{"compound": "MnNbP2", "space_group": "P-3m1", "system": "at 4.5 GPa", "method": "AM05", "density of states within about 0.2 eV of the Fermi energy [states/eV per atom]": 0.560, "Fermi velocity averaged over the Fermi surface [10⁵ m/s]": 3.304, "spin polarization around the Fermi energy [%]": -2.35, "maximum local spin moment [μB]": 1.600}
{"compound": "tantalum disulfide (TaS2)", "system": "sheet, +0.75% in-plane biaxial strain", "method": "DFT-PBEsol", "workfunction [eV]": 5.1}
{"compound": "tin (Sn)", "space_group": "P6_3/mmc", "method": "DFT-PBE", "calculated density [g/cm3]": 5.367, "mean distance to the closest neighbouring atom [angstrom]": 2.874, "unit cell dimension a [angstrom]": 4.699, "lattice parameter c [angstrom]": 15.36, "average distance from the Sn site to its 4 nearest neighbors [angstrom]": 2.879, "observed": "Sn (β (white), I41/amd): density = 7290 kg/m³ (293 K)"}
{"compound": "ordered Ga1.5Al0.5O3", "space_group": "Cm", "system": "uniaxial strain ∥ [001]: +1%", "method": "DFT-PBEsol", "cell volume per atom [Å^3/atom]": 10}
{"compound": "TaVN2", "space_group": "P-6", "system": "uniaxial strain ∥ [1-100]: +0.75%", "method": "DFT-PBE", "avg. transverse strain εT [%]": -0.196}
{"compound": "CuRu2P2I2", "space_group": "F-43m", "system": "uniaxial strain ∥ [111]: -1%", "method": "DFT-PBE", "cell volume per atom [Å^3/atom]": 21}
{"compound": "δ-molybdenum mononitride", "space_group": "P6_3mc", "system": "applied [0001]–[1-100] shear of +4.5%", "method": "DFT (LDA)", "calculated energy gap [eV]": 0.0, "observed": "unstrained MoN (P63mc): band gap = 0 eV (a metal, no gap)"}
{"compound": "VOCl", "space_group": "Pmmn", "method": "r2SCAN+D3(BJ)", "remark": "without LO-TO splitting", "top zone-centre optical mode [cm^-1]": 588}
{"compound": "PbSnO2", "system": "sheet, +4% in-plane biaxial strain", "method": "PBE0@PBE", "calculated smallest valence-to-conduction band gap at the same k-point [eV]": 3.790}
{"compound": "Sn2Si", "space_group": "Imm2", "method": "DFT-r2SCAN", "cell volume per atom [Å^3/atom]": 30}
{"compound": "WMoO6", "system": "sheet, +1.5% biaxial strain in its plane", "method": "DFT-PBE", "remark": "doubtful", "E_vac − E_CBM [eV]": 6.6}
{"compound": "fluorite-type lutetium dihydride", "space_group": "Fm-3m", "method": "vdW-DF-cx", "cell volume per atom [Å^3/atom]": 10, "observed": "volume = 10.62 Å³/atom (diffraction)"}
{"compound": "ordered MgSn0.5Si0.5O3", "space_group": "R3", "system": "under biaxial strain of -1.5% in the (0001) plane", "method": "rigid-ion Morse (force field)", "cell volume per atom [Å^3/atom]": 10}
{"compound": "InGaAlSb3", "space_group": "P3m1", "method": "DFT-r2SCAN", "cell volume per atom [Å^3/atom]": 31}
{"compound": "Ga2BAs2Sb", "space_group": "Cm", "method": "PET-OMat-S (machine-learned potential)", "VRH shear modulus G [GPa]": 40.64, "modulus of elasticity (Hill average) [GPa]": 101.7}
{"compound": "ordered Mg0.5Zn0.5Cl2", "space_group": "C2/m", "system": "under biaxial strain of -1.6% in the (100) plane", "method": "PBEsol+D3", "cell volume per atom [Å^3/atom]": 20}
{"compound": "luberoite (Pt5Se4)", "method": "GFN1-xTB (tight binding)", "calculated energy gap [eV]": 0.0}
{"compound": "Pb2TiSnO6", "space_group": "P4/mmm", "system": "P4/mmm ordered phase, 67% dissimilar pairs", "method": "LAK", "remark": "doubtful: it includes the strain energy of another functional's geometry", "relative energy vs. Fm-3m ordering [meV atom⁻¹]": 6.073}
{"compound": "ordered Na0.5Li0.5AuGe", "space_group": "Imm2", "system": "under biaxial strain of +1.6% in the (100) plane", "method": "DFT-r2SCAN", "calculated energy gap [eV]": 0.0}
{"compound": "Ir5Ni3Ge4", "space_group": "Pmm2", "system": "at 2 GPa", "method": "DFT-PBEsol", "density of states within about 0.4 eV of the Fermi energy [states/eV per atom]": 0.574}
{"compound": "WVS3Te", "space_group": "P3m1", "method": "DFT-r2SCAN", "net spin moment [Bohr magnetons per atom]": 0.2}
{"compound": "iron(II) oxide (FeO)", "space_group": "Fm-3m", "system": "relaxed from the rocksalt structure", "method": "DFT-PBEsol", "remark": "doubtful: it includes the strain energy of another functional's geometry", "formation enthalpy [eV atom⁻¹]": -0.8, "observed": "formation enthalpy = -272 kJ/mol (powder, tabulated thermochemical value)"}
{"compound": "face-centered cubic aluminum", "method": "DFT-r2SCAN", "calculated density [g/cm3]": 2.836, "mean distance to the closest neighbouring atom [angstrom]": 2.817, "unit cell dimension a [angstrom]": 3.983, "average distance from the Al site to its 12 nearest neighbors [angstrom]": 2.817, "observed": "density = 2.7 g/cm³ (cubic, 293 K), a = 4.049 Å (fcc, powder XRD)"}
{"compound": "LiAuAsCl", "space_group": "Pmmn", "method": "PBE+D3", "remark": "doubtful: it includes the strain energy of another functional's geometry", "formation enthalpy [eV atom⁻¹]": -0.7}